Simulation summary

| crystal | symmetry | system | theory | remark | result | lab value |
|---|---|---|---|---|---|---|
| GeSnO$_{4}$ | No. 150 | - | r2SCAN meta-GGA | - | volume per atom 20.5 Å³/atom | - |
| SrMg$_{2}$As$_{2}$ | No. 164 | - | PBE+D3(BJ) | - | m$_{h}$* (harmonic average over directions) 0.242 m₀ | - |
| WMoC2 | Pmm2 | +1.6% uniaxial strain along [010] | PW91 | - | calculated energy band gap 0.00 eV | unstrained WMoC2 (hexagonal, P-6m2): band gap = 0 eV (a metal, no gap) |
| CdSnSe$_{2}$ | No. 99 | - | DFT (PBEsol) | - | density of states within about 0.2 eV of the Fermi energy 0.219 states/eV per atom; average electron speed at the Fermi level 4.427 10⁵ m/s | - |
| Ba$_{3}$ZrTi$_{2}$O$_{9}$ | No. 25 | at 2.5 GPa | HSEsol | - | calculated E$_{g}$^dir 3.926 eV | - |
| Cu$_{2}$InGaO$_{4}$ | No. 12 | - | DFT (PBEsol) | - | heat of formation -1.24 eV atom⁻¹ | - |
| Hg$_{5}$S$_{2}$Se$_{3}$ | No. 119 | - | DFT (PBE) | - | bulk modulus 45 GPa | - |
| Mn5CrO8 | P1 | - | r2SCAN meta-GGA | - | magnetization M 0.07 Bohr magnetons per atom | - |
| orthorhombic germanium monosulfide | No. 62 | biaxially strained by +1% in the (100) plane | SCAN | - | calculated E$_{g}$^dir 1.499 eV | unstrained GeS (Pnma): smallest direct gap = 1.7 eV (single crystal, 20 K, photoreflectance) |
| zinc-blende gallium phosphide | No. 216 | - | HSE06+D3(BJ) | - | calculated E$_{g}$^dir 2.573 eV | smallest direct gap = 2.9 eV (sphalerite) |
| InAlSb$_{2}$ | No. 115 | +3% [001]/[110] shear strain | PET-MAD-S 1.6 (machine-learned potential) | without LO-TO splitting | highest phonon wavenumber at q = 0 (without LO–TO splitting) 308 1/cm | - |
| W4Ta3 | I4mm | - | r2SCAN meta-GGA | - | density of states within about 0.2 eV of the Fermi energy 0.706 states/eV per atom | - |
| cubic yttria | No. 206 | biaxially strained by -3% in the (001) plane | DFT (PBEsol) | - | volume per atom 14.2 Å³/atom | unstrained Y2O3 (Ia-3): volume = 14.81 Å³/atom (diffraction) |
| WMoCuAl$_{5}$ | No. 123 | - | DFT (PBE) | - | lattice parameter along the a axis 3.775 Å; lattice constant c 8.289 Å; volumetric mass density 6.722 g/cm3; average nearest-neighbor distance 2.670 Å; shortest W–neighbor distance in the first coordination shell 2.670 Å; longest W bond length in the first coordination shell 2.735 Å | - |
| TiAl | R-3m | - | MACE-MPA-0 (machine-learned potential) | - | volume per atom 16.6 Å³/atom | - |
| YAl$_{3}$N$_{4}$ | No. 65 | biaxially strained by +1.5% in the (001) plane | DFT (PBE) | without LO-TO splitting | highest phonon wavenumber at q = 0 (without LO–TO splitting) 702 1/cm | - |
| HfW$_{4}$NbC$_{6}$ | No. 156 | - | WC | - | density of states within about 0.4 eV of the Fermi energy 0.428 states/eV per atom | - |
| NaYCdN$_{2}$ | No. 115 | - | DFT-LDA | - | heat of formation -0.52 eV atom⁻¹ | - |
| LiCaSb | No. 129 | biaxially strained by +2% in the (001) plane | PET-OMat-S+D3(BJ) (machine-learned potential) | - | volume per atom 24.2 Å³/atom | - |
| HfZr3O8 | Amm2 | -3% uniaxial strain along [001] | DFT (PBE) | - | lattice parameter along the a axis 3.626 Å; length of lattice vector b 7.249 Å; lattice constant c 10.22 Å; volumetric mass density 7.171 g/cm3; average nearest-neighbor distance 2.086 Å; shortest Hf–neighbor distance in the first coordination shell 2.077 Å | - |
| titanium dibromide (TiBr$_{2}$) | - | two-dimensional (2D) nanosheet, ε = +2.4% along the shortest lattice translation, zero transverse strain | r2SCAN+rVV10 | - | valence band maximum below the vacuum level 4.56 eV | - |
| Ge2BiSbTe5 | R3m | at 1.5 GPa | optB88-vdW | - | volume per atom 32.0 Å³/atom | - |
| trigonal Se | P3221 | at 1 GPa | DFT (PBEsol) | - | calculated energy band gap 0.28 eV | Se (hexagonal, P3121) at ambient pressure: band gap = 1.74 eV (300 K, direct) |
| Y2Ga2AlInN6 | P1 | +0.75% uniaxial strain along [001] | DFT-LDA | - | longest Y bond length in the first coordination shell 2.327 Å; mean transverse normal strain -0.284 % | - |